First-principles data

ScCrInC (space group P-6m2) by GGA-PBEsol => density of states N(E) averaged over approximately E_F ± 0.2 eV 0.777 states/eV per atom, spin polarization near E_F 38.13 %, maximum atom-resolved spin moment 1.349 μ_B
CdGe2SiTe5 (space group No. 156), -2.4% isotropic strain within the (0001) plane by GGA-PBE => density of states N(E) averaged over approximately E_F ± 0.2 eV 0.536 states/eV per atom
Al4PtZn (space group No. 97), under uniaxial strain of +1.6% in the [001] direction by GGA-PBEsol => density of states N(E) averaged over approximately E_F ± 0.2 eV 0.352 states/eV per atom
Ni (space group No. 225), -1% isotropic strain within the (111) plane by r²SCAN => density of states N(E) averaged over approximately E_F ± 0.2 eV 1.242 states/eV per atom, avg. Fermi velocity v_F 3.518 10⁵ m/s, spin polarization near E_F -77.18 %, maximum atom-resolved spin moment 0.728 μ_B; vs measured: unstrained Ni (Fm-3m): ordered moment 0.62 μB (for Ni, neutron scattering)
CuSn (space group No. 123) by GGA-PBEsol => density of states N(E) averaged over approximately E_F ± 0.2 eV 0.388 states/eV per atom
AlLi2SbZn2 (space group No. 160), under uniaxial strain of +2% in the [0001] direction by rev-vdW-DF2 => density of states N(E) averaged over approximately E_F ± 0.2 eV 0.281 states/eV per atom
InLiO2 (space group No. 123), pressure: 5 GPa by vdW-DF2 => density of states N(E) averaged over approximately E_F ± 0.2 eV 0.151 states/eV per atom, avg. Fermi velocity v_F 2.257 10⁵ m/s
N3Ti2Zr (space group No. 164) by r²SCAN => density of states N(E) averaged over approximately E_F ± 0.2 eV 0.362 states/eV per atom
Si5Sn (space group No. 156), lattice parameters set to GeSi5 values by revTPSS => density of states N(E) averaged over approximately E_F ± 0.2 eV 0.123 states/eV per atom
CdSb (space group No. 186) by GGA-PBEsol => density of states N(E) averaged over approximately E_F ± 0.2 eV 0.515 states/eV per atom, avg. Fermi velocity v_F 7.125 10⁵ m/s
Ni3Sn2Sb2 (space group C2/m), +2% biaxial strain in the (100) plane by optB88-vdW => density of states N(E) averaged over approximately E_F ± 0.2 eV 0.503 states/eV per atom, E(ε) − E(0) 5.857 meV/atom, half-trace of the in-plane stress tensor (compression negative) 2.378 GPa
Ba2O6RuTa (space group No. 123) by SCAN => density of states N(E) averaged over approximately E_F ± 0.2 eV 0.452 states/eV per atom, maximum atom-resolved spin moment 0.000 μ_B
Cd2CoO6Te (space group No. 225), lattice parameters set to CoPb2TeO6 values by revTPSS => density of states N(E) averaged over approximately E_F ± 0.2 eV 0.608 states/eV per atom, spin polarization near E_F -93.78 %, maximum atom-resolved spin moment 2.622 μ_B
Zr2SeS (space group Imm2) by r²SCAN => density of states N(E) averaged over approximately E_F ± 0.2 eV 0.082 states/eV per atom
1T-Se2Ti by optB88-vdW => density of states N(E) averaged over approximately E_F ± 0.2 eV 0.284 states/eV per atom, avg. Fermi velocity v_F 3.459 10⁵ m/s, G_Hill 22.56 GPa, isotropic Young's modulus in the Voigt–Reuss–Hill (VRH) scheme 55.72 GPa, elastic constant C11 108.0 GPa, elastic constant C12 25.50 GPa; vs measured: C11 120 GPa, C12 42 GPa (trigonal, single crystal, inelastic neutron scattering)
Si2CSn (space group Pmm2), at 10 GPa by optB88-vdW => density of states N(E) averaged over approximately E_F ± 0.2 eV 0.240 states/eV per atom, avg. Fermi velocity v_F 8.485 10⁵ m/s